DFT (PBEsol) run on YCo2Ge2 in I4/mmm, +3% biaxial strain in the (001) plane, other dimensions held finished: lowest optical phonon at the zone centre (negative if imaginary) = 127.2 cm⁻¹
LAK run on hexagonal V₂CSb in P6₃/mmc, hexagonal finished: density of states within about 0.2 eV of the Fermi level = 0.898 states/eV per atom
DFT (r2SCAN) run on B2 RuV finished: volume = 13.4 Å³ per atom [experimental value: volume = 13.37 Å³/atom (diffraction)]
r2SCAN+rVV10 run on Sb2S2Se in R-3m, -1.5% biaxial strain in the (0001) plane finished: theoretical band gap = 0.66 eV [experimental value: Sb2S2Se (alloy, Pnma): band gap = 1.42 eV (film, optical transmission)]
TM run on orthorhombic Pt₃PdS₄ in Fmmm, orthorhombic finished: formation energy = -0.34 eV per atom
vdW-DF3-opt1 run on CsRbMg2Sb2 in P4mm finished: volume = 34.1 Å³ per atom
DFT (PBEsol) run on orthorhombic AlIn₄P₃Sb₂ in Imm2, orthorhombic, on the lattice of In4AlAs3Sb2 (remark: without LO-TO splitting) finished: highest zone-center phonon frequency = 335 cm⁻¹
PET-OMat-S (machine-learned potential) run on MgYPtGe2 in I-4m2 finished: bulk modulus = 96 GPa
DFT (PBEsol) run on CdS in P42/mnm finished: volume = 26.0 Å³ per atom [experimental value: CdS (F-43m): volume = 24.81 Å³/atom (diffraction)]
hybrid DFT (HSE06) run on orthorhombic Ga₄Ta₃ in Immm, orthorhombic finished: density of states within about 0.4 eV of the Fermi level = 0.347 states/eV per atom, highest zone-centre vibration of the computed cell = 284.4 cm⁻¹
HSE12s run on tetragonal Ir₂MoTa in I-4m2, tetragonal, on the lattice of TaFeIr2 finished: theoretical band gap = 0.00 eV
AM05 run on rhombohedral magnesium zirconate in R-3, rhombohedral finished: volume = 11.6 Å³ per atom
DFT (r2SCAN) run on monoclinic MoVSi₃Ge in Cm, monoclinic finished: volume = 13.4 Å³ per atom
AM05 run on monoclinic strontium aluminate in P2₁/m, monoclinic finished: formation energy = -3.12 eV per atom [experimental value: SrAl2O4 (P21): formation enthalpy = -554.98 kcal/mol (298 K)]
LDA+U run on monoclinic NiCoF₂Br₂ in Pm, monoclinic finished: largest spin moment on one atom = 2.611 μB
PBE0 run on orthorhombic indium(III) oxide in Pbcn, orthorhombic, +4.5% biaxial strain in the (001) plane, other dimensions held finished: theoretical smallest direct gap = 2.596 eV [experimental value: In2O3 (Ia-3): optical gap = 3.75 eV (undoped)]
PET-OMAD-S (machine-learned potential) run on cubic CdCu₂Zr in Fm-3m, cubic (remark: without LO-TO splitting) finished: highest zone-center phonon frequency = 202 cm⁻¹
PBEsol+D3(BJ) run on orthorhombic AlIn₃As₄ in Pmm2, orthorhombic finished: volume = 25.9 Å³ per atom
DFT (r2SCAN) run on TaMo3CN in Cm finished: resistivity at 300 K = 34.5 μΩ cm
PET-OMat-S (machine-learned potential) run on LaInSe2 in R-3m finished: volume = 32.2 Å³ per atom
HISS+SOC run on NbIr in Cmcm finished: density of states within about 0.2 eV of the Fermi level = 0.491 states/eV per atom, mean Fermi velocity = 4.451 10⁵ m/s
evGW0@r2SCAN run on tetragonal ZnBe₂MgS₄ in P-42m, tetragonal, +2% biaxial strain in the (001) plane finished: theoretical smallest direct gap = 4.941 eV
PET-OMat-S (machine-learned potential) run on tetragonal AuNb₅ in P4/mmm, tetragonal finished: volume = 18.3 Å³ per atom
N12 run on LaYCuZn in P4mm finished: bulk modulus = 59 GPa
HSE06+D3(BJ) run on monoclinic vanadium dichloride in C2/m, monoclinic, +3% shear strain between [010] and [001] finished: highest zone-centre vibration of the computed cell = 324.4 cm⁻¹, largest spin moment on one atom = 2.596 μB, energy relative to the unstrained cell = 0.567 meV/atom, shear stress = 0.293 GPa
DFT (r2SCAN) run on BaSn2O3 in C2/c finished: lattice constant a = 5.691 Å, lattice constant b = 10.82 Å, lattice constant c = 8.150 Å, density = 5.593 g/cm³, mean distance to the nearest neighbour = 2.163 Å, β of the conventional cell = 90.76 °
DFT (r2SCAN) run on orthorhombic Cs₄Br₃I in Cmmm, orthorhombic finished: mean electronic relative permittivity = 2.495, long-wavelength refractive index (mean over directions) = 1.580
revPBE0 run on trigonal Sn₃Ti₂S₇Se₃ in P3m1, trigonal, +1.5% uniaxial strain along [11-20] (remark: doubtful: the cells may differ in a second way, such as a distortion that only some of them made, so their differences needn't come from the stated change) finished: theoretical smallest direct gap = 1.681 eV
DFT (r2SCAN) run on rhombohedral Mg₃HgTeSe₃ in R3m, rhombohedral finished: volume = 28.7 Å³ per atom
DFT (r2SCAN) run on tetragonal Al₂ZnHf₃ in P4/mmm, tetragonal finished: density of states within about 0.2 eV of the Fermi level = 0.754 states/eV per atom, Drude plasma energy (mean over directions) = 4.866 eV, Drude plasma energy (in the basal plane) = 5.357 eV, Drude plasma energy (along c) = 3.692 eV, resistivity times mean free path, ρλ (mean over directions) = 10.07 10⁻¹⁶ Ω m², resistivity times mean free path, ρλ (in the basal plane) = 8.361 10⁻¹⁶ Ω m²
hybrid DFT (HSE06) run on orthorhombic Bi₂CdCa₂ in Cmc2₁, orthorhombic, on the lattice of Sr2CdBi2 finished: theoretical band gap = 0.31 eV
HSE06+D3(BJ) run on triclinic GaHgBr₄ in P-1, triclinic, at 4.5 GPa finished: theoretical band gap = 3.32 eV